formula & symmetry & theory & remark & bulk modulus [GPa] & measured \\
\hline
MgSiB$_4$ & Cmmm & MACE-MPA-0 (machine-learned potential) & - & 166 & - \\
SrWF$_6$ & Fm$\bar{3}$m & DFT (PBEsol) & - & 53 & - \\
ZnSc$_2$O & R$\bar{3}$m & HSE12 & - & 109 & - \\
YMgAsO & P4/nmm & DFT (r2SCAN) & - & 76 & - \\
TiSn$_2$PtSe$_8$ & P2/m & PET-OMat-S+D3(BJ) (machine-learned potential) & doubtful: it relaxed to a cell whose proportions differ from the given one's by over 8% & 43 & - \\
HfSi & Fm$\bar{3}$m & DFT (r2SCAN) & - & 124 & - \\
ZnTe & P6$_4$22 & Stillinger-Weber (force field) & doubtful: it relaxed to a cell whose proportions differ from the given one's by over 8% & 65 & ZnTe (F-43m): bulk modulus 51 GPa \\
Ca4Zn2N2BiSb & P4/mmm & MACE-MPA-0 (machine-learned potential) & - & 57 & - \\
TiOF2 & P4/mmm & DFT-LDA & - & 153 & - \\
ordered Sc$_{0.25}$In$_{0.75}$N & P$\bar{4}$3m & hybrid DFT (HSE06) & - & 145 & - \\
PuPt2 & Fd-3m & MACE-MPA-0 (machine-learned potential) & - & 158 & - \\
LaRhPtSi$_2$ & P4/nmm & DFT (r2SCAN) & - & 153 & - \\